Simulation summary

* CuTa15Si6N24 (P-62m): r2SCAN meta-GGA Wulff-shape surface energy Σγ_hkl A_hkl/ΣA_hkl 1.57 J m⁻², largest {hkl} Wulff area fraction 62 %, flatness of the minimum-surface-energy crystal shape 3.03, elongation of the Wulff shape 1, sphericity (Wulff construction) 0.74, E_form (5 nm NP) -1.056 eV per atom
* CsRbTeCl₂F₄ (P-1): r2SCAN meta-GGA density ρ 3.51 g/cm3, signed distance to the hull of all other phases (positive above) 35 meV atom⁻¹, cohesive energy 3.37 eV per atom
* Ti2MoB6 (P6/mmm): r2SCAN meta-GGA magnetization M 0.0 μB/atom
* Hf₂SnV₅S₁₂ (P-1): r2SCAN meta-GGA computed energy band gap 0.0 eV
* Na₂(NO₂)(NO₃) (C2): HSE06 hybrid DFT computed Eg (direct) 4.69 eV
* Sr16CuZr7O32 (P2/m): r2SCAN0 (remark: the magnetic order is undecided) highest magnetic moment on any atom 0.78 μ_B, Js 0.01 T
* Cs₁₃NaMgGe₁₆ (P2₁/c): r2SCAN meta-GGA mean atomic volume 42 Å³/atom
* TiPt₂Zn (P4/mmm), (111)-oriented surface: r2SCAN meta-GGA surface energy 1.3 J m⁻²
* Ti₄CuAu₃ (Pmma), (001)-oriented surface: r2SCAN meta-GGA surface energy 1.7 J m⁻²
* Mg₃ZnO₄ (P6₃/mmc): derived from a search for surface states (r2SCAN) bulk bandgap retention at the surface with a semilocal functional 99 %
* InGa₃O₆ (P-1), (010)-oriented surface: r2SCAN meta-GGA surface energy 0.6 J m⁻²
* Tl₂Ba₃O₄ (R-3m): r2SCAN meta-GGA density ρ 7.26 g/cm3, signed distance to the hull of all other phases (positive above) 32 meV atom⁻¹, cohesive energy 4.47 eV per atom
* mitrofanovite Pt₃Te₄: r2SCAN+rVV10 ΔHf -0.4 eV per atom
* LaCdPTe (P3m1): r2SCAN meta-GGA magnetization M 0.0 μB/atom
* W₈Sb₁₆O₄₇S (P1): r2SCANh computed energy band gap 2.0 eV
* Hf₆Os₇Ga₁₆ (Fm-3m): r2SCAN meta-GGA density ρ 12.55 g/cm3, cohesive energy 5.17 eV per atom, total density of states (TDOS) at EF 0.388 per eV per atom
* RbInAs (P2₁/c): HSE06 hybrid DFT computed energy band gap 0.9 eV
* CsTa₃W₄SnSb₂ (C2/m): r2SCAN+rVV10 B0 71 GPa
* Ca₁₀CoCr₉O₃₈(O₂) (C2): r2SCAN+U density ρ 3.16 g/cm3
* CuBeAl₂GeAs₃S₂ (C222): r2SCAN meta-GGA mean atomic volume 20 Å³/atom
* Al₇C₃N₃ (P6₃mc): r2SCAN meta-GGA mean atomic volume 11 Å³/atom; vs observed: volume = 10.99 Å³/atom (diffraction)
* Ba₂HfZrO₆ (Fm-3m), neutral vacant O site (VO), O-rich: HSE06 hybrid DFT energy of formation 6.7 eV
* CsY2Au7 (R-3m): r2SCAN meta-GGA ΔHf -0.4 eV per atom
* BeAl2SnN4 (I-42m), (102) surface: r2SCAN meta-GGA surface energy 2.2 J m⁻²